According to DFT (PBEsol), FrRb2TaTe4 in P-42m, no. 111 (P222-ordered, unlike-pair fraction 67%) has a CBM effective mass of 0.77 m0.
At the DFT (PBEsol) level, ordered Sc0.5Al0.5N in C2/m, no. 12 shows a CBM effective mass of 0.34 m0.
At the DFT-LDA level, NpSn3 in Pm-3m, no. 221 ((001) biaxial strain, ε_∥ = +4.5%, ε_⊥ = 0) shows a net magnetic moment μ of 0.00 μ_B/atom.
At the HSEsol level, Zr4CrC2N3 in I4mm, no. 107 (remark: not the ground state; doubtful) shows an average volume per atom of 11.6 Å^3/atom.
At the DFT (PBEsol) level, TiMnO3 in R3c shows an average volume per atom of 10.5 Å^3/atom. When TiMnO3 (R-3) is measured, the volume is 10.89 Å³/atom (diffraction).
According to HISS, Ti2ZrRuN4 in P-6m2, no. 187 has a computed band gap E_g of 0.00 eV.
According to rMS-RPBEl, Hf2TaCo9 in R-3m, no. 166 has a computed band gap E_g of 0.00 eV.
At the AM05 level, Ni2CrTaO6 in R3, no. 146 shows a net magnetic moment μ of 0.30 μ_B/atom.
At the DFT (PBEsol) level, MgTaRuCu in F-43m, no. 216 shows a near-Fermi-level density of states (DOS, window half-width ≈ 0.2 eV) of 0.659 states/eV per atom, a mean Fermi velocity ⟨v_F⟩ of 3.926 10⁵ m/s, a G_VRH of 52.01 GPa, a Hill Young's modulus E_H of 142.1 GPa, an elastic tensor component C11 of 210.7 GPa and an elastic tensor component C12 of 159.8 GPa.
According to vdW-DF2, Hf4ZrBN4 in I4/m, no. 87 has an average volume per atom of 12.9 Å^3/atom.
According to SG4, BaCoGa6 in P4/mmm has a computed band gap E_g of 0.00 eV.
According to DFT (PBEsol), MgCdHg2Se4 in P3m1 (-3% biaxial strain in the (0001) plane) has an elastic strain energy of 13.12 meV atom⁻¹ and a mean biaxial stress (tension positive) of -2.441 GPa.